Compound  Space group  Case  measured  Method  Remark  Cell volume per atom [A^3/atom]
BeHgZn2Te4  Pm  (001) plane strained biaxially by +3%  -  MACE-MPA-0 (machine-learned potential)  -  30.6
Pb3S2Se  Immm  uniaxially strained by +0.75% along [100]  -  optB88-vdW  -  28.7
Sr6GaP5  P63/mcm  -  -  PBEsol  -  30.9
zinc-blende ZnO  -  (111) plane strained biaxially by +2%  unstrained ZnO (P63mc): volume = 11.90 Å³/atom (298 K, diffraction)  Tersoff (force field)  -  12.0
Ge2HfZrO6  P4/mmm  -  -  PBEsol  -  13.5
Ge4SSeTe2  Pm  -  -  rev-vdW-DF2  -  25.2
ScGe2SbTe5  P3m1  (0001) plane strained biaxially by +2%  -  rev-vdW-DF2  -  29.8
Li2PbNb2O7  I4/mmm  -  -  PBEsol  -  11.7
TiSiC2  P3m1  -  -  PET-OMat-S+D3(BJ) (machine-learned potential)  -  11.6
Zn2GaIn3O8  R-3m  +2.4% biaxial strain in the (0001) plane  -  PBEsol  -  12.4
Si3TiO8  Cmmm  -  -  AM05+U  -  9.7
LaSc2YO6  R32  -  -  PBE  -  13.2
CSi7  Pm  -  -  PBE  -  17.4
CaLaAg4Ge4  C2/m  -  -  PET-OMAD-S (machine-learned potential)  -  20.0
rock-salt VN  -  -  volume = 8.82 Å³/atom (293 K, diffraction)  LDA  -  8.3
Mo3ReS8  P-6m2  under 1.5 GPa pressure  -  GFN1-xTB (tight binding)  doubtful: it relaxed to a cell whose proportions differ from the given one's by over 8%  17.3
AcH2  Fm-3m  -1.5% uniaxial strain along [111]  -  LDA+SOC  -  16.1
Pd  Fm-3m  -  volume = 14.71 Å³/atom (diffraction)  SCAN  -  14.8
ScPS4  I-4  -  -  r2SCAN  -  24.2
MnAu3B2C2  P-6m2  -  -  LDA  -  11.5
MoGeSi  I4mm  -  -  MACE-MPA-0 (machine-learned potential)  -  14.5
Al3NPAs  P3m1  -  -  r2SCAN  -  17.5
GdLaSi4  I-4m2  -  -  PBEsol  -  20.0
CuS  P42/mmc  -  CuS (P63/mmc): volume = 16.97 Å³/atom (diffraction)  MACE-MPA-0 (machine-learned potential)  -  18.0
PtHg2  P4/mmm  -1.5% uniaxial strain along [110]  unstrained PtHg2 (P4/mmm): volume = 21.33 Å³/atom (diffraction)  vdW-DF2  -  25.4
ScBiFe2O6  R3  no spin  -  PBEsol  -  10.4
Eu2AgSi3  Fddd  -  volume = 22.85 Å³/atom (diffraction)  PBE+U  -  23.3
Sr3SnTi2O9  Cmmm  (001) plane strained biaxially by +2.4%  -  PBEsol  -  12.8
HfTiSi4  Amm2  -  -  PET-OMat-S (machine-learned potential)  -  15.4
SiIn  I-4m2  under 0.5 GPa pressure  -  PBEsol  -  20.5
Zr3MoC4  C2/m  uniaxially strained by +4.5% along [001]  -  PBE  -  12.6
In2GaAlAs4  Pmm2  -  -  GFN1-xTB (tight binding)  -  24.5